DFT (PBEsol) gives AgLiSb2Br12 in R-3m, rhombohedral (P = 5 GPa) a volume of 32.1 Å³/atom.

DFT (PBE) predicts that PdCo3Si2 in P-3m1, trigonal (P = 3 GPa) has a magnetic moment per atom of 0.18 μB/atom.

Experimentally, ZrAg (P4/nmm) has a volume of 19.85 Å³/atom (diffraction). DFT (PBEsol) predicts that B11 ZrAg in P4/nmm has a volume of 19.4 Å³/atom.

DFT (PBE) predicts that TiTeO4 in Cmmm, orthorhombic (in the HfTeO4 lattice) has a mean nearest-neighbour distance of 2.083 Å and a ⟨d_NN⟩ (Ti site, 6-fold coordination) of 2.065 Å.

DFT (r2SCAN) gives Ta4WZr2C7 in Cm, monoclinic (in the Ta4WTi2C7 lattice) an average DOS within approximately ±0.4 eV of the Fermi level of 0.258 states/eV per atom.

PBEsol+D3(BJ) gives GaAlSb2 in P-4m2, tetragonal a volume of 27.9 Å³/atom.

DFT (PBEsol) gives HfW3Mo2N6 in P-3m1, trigonal (P = 8 GPa) a relative change in volume ΔV/V_0 of -2.051 %.

In the lab, GaS (P63/mmc) shows a density of 3.86 g/cm³ (298 K) and a = 3.59, c = 15.49 Å (hexagonal, layered). rev-vdW-DF2 gives beta-GaS in P63/mmc a ρ of 3.874 g/cm^3, a mean nearest-neighbour distance of 2.348 Å, a unit-cell parameter a of 3.602 Å, a c lattice constant of 15.53 Å and a ⟨d_NN⟩ (S site, 3-fold coordination) of 2.348 Å.

MACE-MPA-0 (machine-learned potential) gives WAg in Pm-3m, cubic (P = 4 GPa) (remark: without LO-TO splitting) a highest-frequency Γ mode without LO–TO splitting of 160 cm-1.

RPBE predicts that MgZn4CuO6 in P3m1, trigonal (in the MgZn4CdO6 lattice) has an average DOS within approximately ±0.4 eV of the Fermi level of 0.251 states/eV per atom, a spin polarisation near the Fermi level of -36.44 % and a maximum spin magnetic moment on a single atom of 0.349 μ_B.

DFT (PBEsol) predicts that CrMoN2 in P4/mmm, tetragonal (remark: without LO-TO splitting) has a highest-frequency Γ mode without LO–TO splitting of 511 cm-1.

PET-OMAD-S (machine-learned potential) gives Ti3Mo5CN7 in Cm, monoclinic ((010) plane strained biaxially by +1.2%) a volume of 9.9 Å³/atom.

DFT (r2SCAN) gives CrCdSTe in P3m1 (+1% uniaxial strain along [1-100]) a magnetic moment per atom of 0.97 μB/atom.

DFT (PBEsol) predicts that Pt3ZnO6 in Cmmm, orthorhombic (uniaxial [100] strain of +0.5%) (remark: doubtful) has a reciprocal of the direction-averaged inverse hole effective mass of 0.831 mₑ.

B3LYP gives hexagonal-diamond Ge in P63/mmc a calculated energy band gap of 0.86 eV.

LAK predicts that MnWSb2 in P-3m1, trigonal (P = 6 GPa) has a magnetic moment per atom of 0.73 μB/atom.

GFN1-xTB (tight binding) predicts that Si2GeSn in Cm, monoclinic (uniaxial [100] strain of -3.6%) has a volume of 23.9 Å³/atom.

In the lab, Se (P3221) shows a C33 of 74.1 GPa (hexagonal, single crystal, 300 K), a C44 of 18.3 GPa (at room temperature, on a single crystal) and a Poisson's ratio of 0.27. PBE+D3(BJ) predicts that t-Se (remark: doubtful: it relaxed to a cell whose proportions differ from the given one's by over 8%) has a second-order elastic constant C33 of 99.06 GPa, a second-order elastic constant C44 of 37.47 GPa and a ν (Hill average) of 0.221.

DFT (PBE) gives Pb3SnTi2O9 in P4/mmm a volume of 13.0 Å³/atom.

Experiment gives unstrained MgS (Fm-3m) a highest zone-centre phonon of 240 cm⁻¹ (infrared spectroscopy). DFT (PBEsol) predicts that MgS in P63mc, hexagonal ((0001) plane strained biaxially by -1%) (remark: without LO-TO splitting) has a highest-frequency Γ mode without LO–TO splitting of 421 cm-1.

When CrN (Fm-3m) is measured, the bulk modulus is 257 GPa (powder, 300 K, synchrotron X-ray diffraction in a large-volume press). MACE-MPA-0 (machine-learned potential) predicts that rock-salt CrN in Fm-3m, cubic (remark: not the ground state) has a bulk modulus of 145 GPa.

MACE-MPA-0 (machine-learned potential) gives CrCoF2Cl2 in Cmmm, orthorhombic a Voigt–Reuss–Hill shear modulus of 25.60 GPa and a Young's modulus E in the Hill approximation of 67.13 GPa.

DFT (r2SCAN) predicts that NaCuMnO2 in Pnma, orthorhombic has a maximum spin magnetic moment on a single atom of 3.940 μ_B.

DFT (PBE) gives Si3C in P3m1, trigonal (P = 3 GPa) an average DOS within approximately ±0.4 eV of the Fermi level of 0.257 states/eV per atom.